When CaCuZn2Se4 (No. 121) (+2.4% uniaxial strain parallel to [110]) is calculated with DFT-PBEsol, the volume is 24.4 Å³/atom.
When La3RhSe2 (I4/mmm) is calculated with DFT-HSE06, the volume is 28.0 Å³/atom.
We ran rev-vdW-DF2 on 1T-titanium(IV) sulfide (-1% uniaxial strain parallel to [0001]) and found that its volume is 18.5 Å³/atom. As measured, unstrained TiS2 (P-3m1) has a volume of 18.96 Å³/atom (diffraction).
We ran DFT-r2SCAN on Mg3N2 (magnesium nitride) (No. 164) (+1.5% isotropic strain within the (11-20) plane) and found that its volume is 11.7 Å³/atom.
When RhCu3Al3 (No. 160) is calculated with DFT-HSE06, the volume is 13.6 Å³/atom.
We ran DFT-r2SCAN on W3Pd2 (No. 139) and found that its volume is 15.3 Å³/atom.
We ran DFT (LDA) on Na3TeF (No. 221) (+1% isotropic strain within the (001) plane) and found that its volume is 19.4 Å³/atom.
We ran DFT-PBEsol on CrFe5Al4 (No. 123) (+1.5% uniaxial strain parallel to [001]) and found that its volume is 11.3 Å³/atom.
We ran HSE12s on Ta4SnC2As (P-6m2) (+2.4% biaxial strain in the (0001) plane) and found that its volume is 15.2 Å³/atom.
We ran DFT-r2SCAN on PtZr3S6Se2 (No. 166) (-1.6% uniaxial strain parallel to [0001]) and found that its volume is 23.2 Å³/atom.
We ran DFT-r2SCAN on Ge3Si2C (No. 156) (-1.5% uniaxial strain parallel to [0001]) and found that its volume is 18.0 Å³/atom.
We ran PET-OMat-S (machine-learned potential) on La3Pd2Ge2 (No. 71) and found that its volume is 25.7 Å³/atom.
When MgPb3Sn2Se6 (No. 156) is calculated with SevenNet-l3i5 (machine-learned potential), the volume is 27.8 Å³/atom.
When hcp aluminum (No. 194) (-0.8% uniaxial strain parallel to [0001]) is calculated with EAM (force field), the volume is 17.0 Å³/atom. In experiments on unstrained Al (Fm-3m), the volume is 16.41 Å³/atom (diffraction).
We ran PET-OMat-S (machine-learned potential) on Mg6S5Te (No. 146) and found that its volume is 24.7 Å³/atom.
When Pd9CuSn2 (P4/mmm) is calculated with DFT-r2SCAN, the volume is 15.5 Å³/atom.
We ran DFT-PBEsol on Pb2HgSe3 (No. 71) and found that its volume is 26.6 Å³/atom.
When Zr4InBi (No. 65) (+2% isotropic strain within the (100) plane) is calculated with MACE-MPA-0 (machine-learned potential), the volume is 23.4 Å³/atom.
We ran DFT-r2SCAN on Mn4Ni5 (No. 139) (remark: not the ground state; doubtful) and found that its volume is 10.4 Å³/atom.
We ran OFR2 on Ba2SrScO6 (No. 225) (8 GPa) and found that its volume is 15.2 Å³/atom.
We ran DFT-PBEsol on Pd2Ga3 (No. 194) and found that its volume is 16.8 Å³/atom.
We ran DFT (LDA) on MnRhCoGe (No. 216) and found that its volume is 12.1 Å³/atom.
When TiPd2Ag4 (No. 12) is calculated with DFT-PBEsol, the volume is 15.8 Å³/atom.
We ran DFT-r2SCAN on Sn5C4O (No. 71) and found that its volume is 13.9 Å³/atom.
When SrMg2PbGe (No. 107) is calculated with DFT-PBEsol, the volume is 26.0 Å³/atom.
We ran DFT-r2SCAN on Cd6S5Se (No. 160) (2 GPa) and found that its volume is 25.2 Å³/atom.
We ran r2SCAN+D3(BJ) on AsS (arsenic monosulfide) (No. 15) (4.5 GPa) and found that its volume is 20.9 Å³/atom. Experimentally, AsS (P21/c) at ambient pressure has a volume of 25.21 Å³/atom (diffraction).
When HfCuGe (No. 194) is calculated with DFT (LDA), the volume is 15.2 Å³/atom.
When TiW2Ga3 (Cmmm) is calculated with DFT-r2SCAN, the volume is 15.3 Å³/atom.
We ran DFT-r2SCAN on Ti2Co7 (No. 69) (remark: doubtful) and found that its volume is 12.0 Å³/atom.
When HfTiCu (P4/nmm) is calculated with DFT-PBEsol, the volume is 16.4 Å³/atom.
When Nb3CrAl2C2 (No. 156) is calculated with DFT-PBEsol, the volume is 13.5 Å³/atom.